Calculated properties

* TcSn16Ge8Si7 (P-4, no. 81): r²SCAN ρ 5.10 g/cm³, cohesive energy 3.64 eV per atom
* Mn4ZnC2 (Pnma): r²SCAN net magnetization 1.5 Bohr magnetons per atom
* Cr2VO5 (Cmcm): r²SCAN cell volume per atom 11 Å^3/atom
* (10-10)-oriented LiSnP surface (P63mc, no. 186): r2SCAN+rVV10 work function 4.0 eV
* Li2Sn3O7 (C2, no. 5): r2SCAN+rVV10 incompressibility 129 GPa
* Ag2SiS3 (P21/c, no. 14): HSE net magnetization 0.0 Bohr magnetons per atom
* NaCa4SiS4 (Pban, no. 50): r²SCAN calculated band-gap energy 0.9 eV
* Zr4Ni5Sn4 (P-43m, no. 215), elements: metals: r²SCAN (remark: another defect is cheaper) minimum swap energy ΔE_swap over pairs of unlike atoms 3.40 eV
* KHf2N3 (I4/mmm, no. 139): r²SCAN enthalpy of formation -1.6 eV per atom
* Zr2As (P4/nmm, no. 129): r2SCAN+rVV10 ρ 7.25 g/cm³, cohesive energy 6.02 eV per atom, DOS(EF) 0.469 per eV per atom
* monoclinic tungsten dioxide: r2SCAN+U cell volume per atom 11 Å^3/atom; vs expt.: volume 11.09 Å³/atom (diffraction)
* Sr3Ge2Sb4 (Pc, no. 7): r2SCANh net magnetization 0.0 Bohr magnetons per atom
* Rb2Ba4O5 (P-3m1, no. 164): r2SCAN+rVV10 ρ 5.37 g/cm³, formation energy ΔEcp relative to the most competing phases 25 meV/atom, cohesive energy 4.60 eV per atom
* ScRu2Sn (Fm-3m, no. 225): r²SCAN incompressibility 186 GPa
* Al5As3S3 (Pc, no. 7), point defect Ge_{As}: the study of a defect (r2SCAN+rVV10, against HSE06's band edges) ΔHf of the defect at EF = E_VBM + Eg/2 in its most favorable growth limit 0.88 eV
* rhombohedral YOF (R-3m): r²SCAN ρ 5.23 g/cm³, formation energy ΔEcp relative to the most competing phases -28 meV/atom, cohesive energy 6.82 eV per atom; vs expt.: density 5.23 g/cm³ (rhombohedral, powder, X-ray density, X-ray diffraction)
* SrPbGaTaO6 (R3, no. 146): r²SCAN net magnetization 0.0 Bohr magnetons per atom
* Sc27GeN24 (P4mm): r²SCAN incompressibility 172 GPa
* Al4AsP3 (P3m1, no. 156): r2SCAN+rVV10 ρ 2.73 g/cm³, formation energy ΔEcp relative to the most competing phases 11 meV/atom, cohesive energy 4.28 eV per atom
* (111)-oriented V2SiO4 surface (Fd-3m, no. 227): r2SCAN+U E_surf 2.1 J m-2
* CdZnSeS (P3m1, no. 156): r²SCAN incompressibility 62 GPa
* SrPdSi (P213, no. 198): r²SCAN ρ 5.30 g/cm³, cohesive energy 4.33 eV per atom, DOS(EF) 0.198 per eV per atom
* CuPt-ordered InGaP2: r2SCANh calculated Eg^dir 1.60 eV, calculated Eg^SOC 1.57 eV, ρ 4.48 g/cm³, formation energy ΔEcp relative to the most competing phases 43 meV/atom; vs expt.: band gap 1.85 eV (CuPt-ordered, 298 K, ordered alloy, smallest gap observed), band gap 1.8 eV (spontaneously ordered sample, approximate value)
* Sc4AlN3 (P63/mmc): r²SCAN incompressibility 147 GPa
* (110)-oriented chalcopyrite silver gallium sulfide surface: HSE06, as a correction to r2SCAN+rVV10 IP (HSE06) 6.51 eV, HSE06 electron affinity of the most stable surface 4.15 eV
* disilicon dinitride oxide (Si2ON2) (Ima2, no. 46), (010) surface plane: r²SCAN VBM depth below vacuum 6.7 eV
* vanadium disilicide (VSi2) (I4/mmm, no. 139), (001) surface plane: r²SCAN E_surf 2.0 J m-2
* (30-2)-oriented Na2Sr4(O2)5 surface (P21/c, no. 14): r²SCAN E_surf 0.4 J m-2
* Ti7TeO16 (P1, no. 1): r²SCAN net magnetization 0.0 Bohr magnetons per atom
* Hf3W2(PO4)6 (R3, no. 146): r2SCAN+U modulus of elasticity in shear 50 GPa, elastic modulus (E) 131 GPa
* ZrTe2O8 (C2/m, no. 12): r²SCAN ρ 5.48 g/cm³, formation energy ΔEcp relative to the most competing phases 103 meV/atom, cohesive energy 4.61 eV per atom
* Sc2CF2 (P-3m1, no. 164): r²SCAN enthalpy of formation -2.7 eV per atom